First-principles data

Task: estimate the r²SCAN result for IrKCl$_4$F$_2$ (#15).
Answer: largest atomic moment 0.81 μB, magnetisation 0.00 T and lead of parallel spins over the best other order -7.9 meV per magnetic atom

Q: What does r2SCAN+rVV10 give for Fe$_4$Na$_3$O$_8$ (#1)?
A: The density is 3.44 g/cm³ and the cohesive energy is 4.74 eV/atom.

Q: What does r²SCAN give for HfRhGe (Pnma)?
A: The magnetic moment is 0.00 μB/atom.

Task: estimate the r²SCAN result for stannite SnCdCu$_2$Se$_4$ (#121).
Answer: density 5.70 g/cm³, energy above competing phases 7 meV/atom and cohesive energy 3.23 eV/atom
Experimentally, it has a density of 5.78 g/cm³ (tetragonal, calculated from lattice parameters, X-ray).

Task: estimate the r2SCAN+rVV10 result for Re$_5$W$_3$Ta$_8$S$_2$ (#99).
Answer: formation energy -0.45 eV/atom

Q: What does r2SCAN+U give for Ni$_2$O$_3$ (#148)?
A: The volume is 9.1 Å³/atom.

Q: What does the Hubbard-I limit (on PBEsol, with multiplets scaled to measurement) give for SmBiTe (P4/nmm)?
A: The height of the empty 4f level above the Fermi level is 1.12 eV and the valence of the lanthanide in the Hubbard-I limit is 3.

Q: What does r²SCAN give for Pa$_2$Pb$_2$Ba$_2$O$_{11}$ (#38)?
A: The magnetic moment is 0.00 μB/atom.

Task: estimate the PBE+U result for VOF (#31).
Answer: magnetic moment 0.67 μB/atom

Q: What does r²SCAN give for SrRh3Be2 (P6/mmm)?
A: The formation energy is -0.47 eV/atom.

Task: estimate the r²SCAN result for Na$_3$Sb$_7$ (#186) (no spin).
Answer: volume 41.3 Å³/atom

Task: estimate the r2SCAN+rVV10 result for Lu$_3$SeSF$_5$ (#186).
Answer: volume 14.2 Å³/atom